SbAsTeSe2(0001) surface in R3m; r2SCAN+rVV10; surface energy 0.2 J/m2
Y2PbTe in I4_1/amd; r2SCAN+rVV10; formation energy -1.2 eV/atom
IrVO5 in C2/c, double counting: following, kelvin: 600, wavelength: 365; r2SCAN+DMFT at 600 K with no U on the anions, paramagnetic, from the conductivity under 0.5 eV; plasma energy of the conductivity under 0.5 eV by DMFT 3.04 eV
Bi2As2Se3 in R-3m; optB86b-vdW; computed band gap 0.0 eV
Hf3SnO8 in P1; r2SCAN, quasi-harmonic to first order; mean linear thermal expansion at 300 K by r2SCAN 5.3 10⁻⁶/K; mean linear thermal expansion from 300 to 1000 K by r2SCAN 6.5 10⁻⁶/K; mean Grüneisen parameter at 300 K by r2SCAN 1.25; thermal pressure coefficient at 300 K by r2SCAN 3.34 MPa/K; thermal expansion along a at 300 K by r2SCAN 3.9 10⁻⁶/K; thermal expansion along b at 300 K by r2SCAN -0.5 10⁻⁶/K; vs measured: Hf3SnO8 (alloy, Pbcn): linear thermal expansion coefficient 4 10⁻⁶/K (303 to 1073 K, approximate mean over 30 to 800 degC)
Li3ErI6 in C2; r2SCAN+rVV10; volume 33 Å³/atom
PbCl2-type BaBrCl; r2SCAN+rVV10; shear modulus 17 GPa; Young's modulus 43 GPa
Fe6Ga2C in P4/mmm; r²SCAN; shear modulus 64 GPa; Young's modulus 170 GPa
Bi4O7 in P-1; G0W0@r2SCAN; computed least direct gap by G0W0, before the exciton 2.51 eV
Bi2O2BrCl in P4/nmm; r2SCAN+D4; density 7.84 g/cm³; energy above competing phases 0 meV/atom
AgBiTe2 in I-42d; r2SCAN+rVV10; density 6.31 g/cm³; energy above competing phases 184 meV/atom; cohesive energy 2.69 eV/atom; vs measured: AgBiTe2 (room-temperature phase, hexagonal): density 8.3 g/cm³ (298 K, not thermodynamically stable, X-ray)
Ru2FeSn in Fm-3m; r²SCAN; largest atomic moment 3.35 μB; magnetisation 0.86 T; size of the spin polarisation at Fermi level 8 %; vs measured: ordered moment 3.16 μB (for Fe, 15 K, neutron powder diffraction), saturation moment per atom 0.825 μB (Heusler, 77 K, in a field of 7 kOe)
La2InTe(321) surface in Fm-3m; r²SCAN; surface energy 0.5 J/m2
Pd2AgAu in R3m; r²SCAN; root-mean-square Fermi velocity 5.26 10⁵ m/s; plasma frequency along a 5.85 eV; plasma frequency along b 5.85 eV; plasma frequency along c 4.62 eV
Sb2O(SO4)(TeO3) in P-1; Meep, on r2SCAN with the gap of HSE06; efficiency of a flat lens's zone at 365 nm 62.3 %
orthorhombic Ba2SiO4 in Pnma, gap: HSE06, wavelength: 589, thickness: 500; r2SCAN with independent particles and HSE06's gap, at 589 nm; refractive index at 589 nm, if that lies below the direct gap 1.817; birefringence at 589 nm, if that lies below the direct gap 0.025
Pb3TiO5 in Pmm2; r2SCAN+rVV10; shear modulus 31 GPa; Young's modulus 79 GPa
Y4Ni3Zn in Pmm2; r²SCAN; net magnetic moment 0.0 μB/atom
MgBeSi2P4 in I-4; r²SCAN; formation energy -0.4 eV/atom
KNa2PS4 in P-42_1c; r²SCAN; shear modulus 16.3 GPa; Young's modulus 39.9 GPa
CuMnInSe3 in P-4; r2SCAN+rVV10; net magnetic moment 0.0 μB/atom
HfTiCN in R3m; r²SCAN; depth of absorption at 30.4 nm by TDDFT 9.8 nm; depth of absorption at 58.4 nm by TDDFT 6.4 nm; reflectance at 30.4 nm by TDDFT 1.51 %; reflectance at 58.4 nm by TDDFT 25.5 %
YInSe2 in R-3m; G0W0 with spin-orbit coupling; computed band gap 1.6 eV
Tm6RuZn5 in Cmmm; r²SCAN; density 9.63 g/cm³; energy above competing phases -15 meV/atom; states at Fermi level 0.53 per eV per atom